Calculated properties

With MACE-MPA-0 (machine-learned potential), we obtain for Co₄NiSi₁₀ in R3̄m, No. 166 a bulk modulus of 188 GPa.
With SevenNet-0 (machine-learned potential), we obtain for BiGa₃LiTl₃ in P4mm, No. 99 (remark: without LO-TO splitting) a highest Γ-point phonon frequency of 221 cm-1.
With AM05, we obtain for GeTi in F4̄3m, No. 216 (fixed SnGe cell) (remark: without LO-TO splitting) a highest Γ-point phonon frequency of 192 cm-1.
With PBEsol, we obtain for enargite-type Cu₃PS₄ (remark: doubtful) a harmonic mean of the directional hole effective masses of 0.686 m_0.
With PBE+D3(BJ), we obtain for C₂SbV in R3m, No. 160 an average volume per atom of 16.0 A^3/atom.
In experiments on unstrained Al2MgS4 (Pnma), the volume is 19.10 Å³/atom (diffraction). Calculations on Al₂MgS₄ in Fd3̄m, No. 227 (-0.5% isotropic strain within the (001) plane) with PBE yield an average volume per atom of 19.2 A^3/atom.
Calculations on Ga₂Ge₃Te₆ in R3m, No. 160 (+1% isotropic strain within the (0001) plane) with LDA yield a N(E) within ~0.4 eV of E_F of 0.327 states/eV per atom.
With GFN1-xTB (tight binding), we obtain for CSi₇Sn₂ in P1, No. 1 (biaxially strained by +2.4% in the (001) plane, cell otherwise fixed) a ΔE vs. the undeformed cell of 7.218 meV/atom and an average in-plane stress (tensile positive) of 2.084 GPa.
Calculations on Ti3CN2 in Immm with WC (remark: doubtful: it includes the strain energy of another functional's geometry) yield an E_form of -1.80 eV per atom.
With SCAN, we obtain for Cu₂KNbSe₄ in Ama2, No. 40 (under 4 GPa pressure) a CBM effective mass of 1.28 m_0.
With HSE06@PBE, we obtain for CdF₄Pb in P4/mmm, No. 123 (ε_[110] = -1.5%, uniaxial) a calculated smallest valence-to-conduction band gap at the same k-point of 5.098 eV.
With SevenNet-l3i5 (machine-learned potential), we obtain for N₂SnTi in R3̄m, No. 166 an average volume per atom of 12.6 A^3/atom.
With MACE-MPA-0 (machine-learned potential), we obtain for Mg₂O₆TiZr in P4/mmm, No. 123 an average volume per atom of 12.9 A^3/atom.
Calculations on Ga₄Se₃Te in P3m1, No. 156 (ε = +2.25% along [112̄0], all other strain components zero) with LDA yield a calculated band gap E_g of 0.26 eV.
With PBE, we obtain for L12 FePt3 in Pm-3m (remark: not the ground state) a lowest ω_opt(Γ) (< 0 if imaginary) of 102.2 cm-1.
Calculations on GaInTe₄Zn in C2, No. 5 (+3% isotropic strain within the (001) plane) with r2SCAN yield an average volume per atom of 34.0 A^3/atom.